Simulation summary

Tl2PuBr2Cl4 [C2/m] by r²SCAN+rVV10 -> cell volume per atom 30.6 Å^3/atom
ErSc2In3Se6 [C2/m] by r²SCAN+rVV10 -> cell volume per atom 25.8 Å^3/atom
ZrCoRu2C [P4/mmm] by r2SCAN -> cell volume per atom 12.8 Å^3/atom
Sr2MgGa7 [P-4m2] by r2SCAN -> cell volume per atom 21.4 Å^3/atom
Ti2MnRh9 [P4/mmm] by r2SCAN -> cell volume per atom 13.9 Å^3/atom
Na2CuSiS4 [I-4] by r2SCAN -> cell volume per atom 20.5 Å^3/atom
SrLaI4 [C2/c] by r²SCAN+rVV10 -> cell volume per atom 38.8 Å^3/atom; vs measured: volume 38.87 Å³/atom (diffraction)
Sr3MgRe2N6 [P-3m1] by r2SCAN -> cell volume per atom 17.3 Å^3/atom